Calculations on MgCu2-type LaAl₂ with vdW-DF-cx yield a C33 of 147 GPa, a C44 of 42.5 GPa and a C66 of 42.5 GPa. With r2SCAN, we obtain for CsCl-type TlI [Pm-3m] a cell volume per atom of 38.2 Å³ per atom. Experimentally, TlI (Pm-3m) has a volume of 36.99 Å³/atom (diffraction). Calculations on NaAsSe2 [Pbca] with RPBE yield a computed band-gap energy of 1.36 eV. Experiment gives NaAsSe2 (gamma, monoclinic Pc) a band gap of 1.87 eV (powder, 300 K, diffuse reflectance). Calculations on zircon-type NdVO₄ with LDA yield an E_f of -3.28 eV per atom. Calculations on Rh [Fm-3m] with optB86b-vdW yield a bulk elastic modulus of 278 GPa. As measured, Rh (Fm-3m) has a bulk modulus of 271.96 GPa. Calculations on BaFeF₄ [Cmc2₁] with BLYP yield an a-axis lattice constant of 4.350 Å, a lattice constant b of 15.318 Å and a lattice constant c of 5.919 Å. Experiment gives it a = 4.24, b = 14.873, c = 5.834 Å (diffraction, on the paper's own axes). With r2SCAN-L, we obtain for OsGe2 [C2/m] a cell volume per atom of 15.9 Å³ per atom. With PBEsol, we obtain for Cs₂CdGe₃S₈ [P2₁2₁2₁] a cell volume per atom of 28.6 Å³ per atom. Experiment gives it a volume of 28.32 Å³/atom (293 K, diffraction). With HSE06, we obtain for Hg₃AsS₄Br [P6₃mc] a computed band-gap energy of 2.53 eV. Experimentally, it has a band gap of 2.43 eV (optical absorption). Calculations on Nb₂CAs MAX phase [P6₃/mmc] with LDA yield a bulk elastic modulus of 233 GPa. Experiment gives it a bulk modulus of 224 GPa (MAX phase). Calculations on LiBO₂ [P2₁/c] with LDA yield a cell volume per atom of 8.6 Å³ per atom. Experiment gives it a volume of 9.26 Å³/atom (diffraction). Calculations on KCu₃S₂ [C2/m] with revTPSS yield a computed smallest direct band-gap energy Eg,dir of 0.49 eV. In the lab, KCu3S2 (C2/m) shows a band gap of 1.46 eV (powder, UV-vis absorption). With G0W0@r2SCAN, we obtain for Sn₂P₂S₆ [Pc] (on the r2SCAN structure) a computed smallest direct band-gap energy Eg,dir of 3.36 eV. Calculations on Mg2Pb [Fm-3m] with r2SCAN0 yield a C33 of 87.6 GPa, a C44 of 40.0 GPa and a C66 of 40.0 GPa. When it is measured, the C44 is 30.9 GPa. With revPBE+D3, we obtain for Bi₂CdS₄ [C2/m] an E_f of -0.53 eV per atom. Calculations on double perovskite Sr₂InNbO₆ [P2₁/c] with r2SCAN0 yield an E_f of -2.92 eV per atom. Calculations on Ca₂N [R3̄m] with r2SCAN yield a cell volume per atom of 24.0 Å³ per atom. Experimentally, it has a volume of 24.02 Å³/atom (298 K, diffraction). Calculations on K3CdB5O10 [P21/c] with r2SCAN0 yield a computed smallest direct band-gap energy Eg,dir of 6.84 eV. With LAK, we obtain for Tl₂Ba₂CaCu₂O₈ [I4/mmm] an E_f of -1.73 eV per atom. With revPBE+D3, we obtain for K₂Si₂O₅ [Cc] a cell volume per atom of 15.3 Å³ per atom. In experiments on it, the volume is 15.15 Å³/atom (150 K, diffraction). Calculations on Zn₃As₂ [P4₂/nmc] with r2SCAN0 yield a computed smallest direct band-gap energy Eg,dir of 1.48 eV. As measured, Zn3As2 (I41/acd) has a band gap of 1.0 eV. With revPBE, we obtain for Ca2CuO3 [Immm] (remark: in its own antiferromagnetic order) a magnetic moment of 0.00 Bohr magnetons per atom. Calculations on wolframite-type MgWO₄ [P2/c] with vdW-DF-cx yield a computed smallest direct band-gap energy Eg,dir of 3.44 eV. As measured, it has a band gap of 4.06 eV (wolframite, direct, optical absorption). With BLYP, we obtain for SrCrO₄ [P2₁/c] a cell volume per atom of 15.5 Å³ per atom. Measurements on SrCrO4 (P21/c) find a volume of 14.26 Å³/atom (diffraction). With rVV10, we obtain for spinel-type K₂Zn(CN)₄ an E_f of -0.20 eV per atom. As measured, it has a formation enthalpy of -100 kJ/mol (298 K). Calculations on perovskite KZnF₃ with PBE0 yield a bulk elastic modulus of 78 GPa. Experiment gives KZnF3 (Pm-3m) a bulk modulus of 79.97 GPa (cubic perovskite, 295 K, adiabatic, from single-crystal elastic constants, ultrasonic pulse). Calculations on Ba2GaSe4 [P21/c] with revTPSS yield an a-axis lattice constant of 13.287 Å, a lattice constant b of 6.474 Å, a lattice constant c of 20.637 Å and a β of 104.05 deg. Measurements on it find a = 13.239, b = 6.431, c = 20.643 Å (single crystal, single-crystal X-ray diffraction, on the paper's own axes). Calculations on zircon-type ErVO₄ with revPBE+D3 yield an E_f of -2.94 eV per atom. Calculations on Mn7SiO12 [I41/acd] with r2SCAN+rVV10 yield a cohesive energy of 5.45 eV per atom. With HSE06, we obtain for CeRh₃ [Pm3̄m] a magnetic moment of 0.00 Bohr magnetons per atom. Calculations on Ni₃Sn₄ [C2/m] with PBE yield an a-axis lattice constant of 12.306 Å, a lattice constant b of 4.099 Å, a lattice constant c of 5.272 Å and a β of 105.06 deg. In the lab, Ni3Sn4 (C2/m) shows a = 12.214, b = 4.06, c = 5.219 Å (diffraction, on the paper's own axes). With PBE+D3, we obtain for Sc5Pb3 [P63/mcm] a cell volume per atom of 23.5 Å³ per atom. In the lab, it shows a volume of 23.90 Å³/atom (diffraction).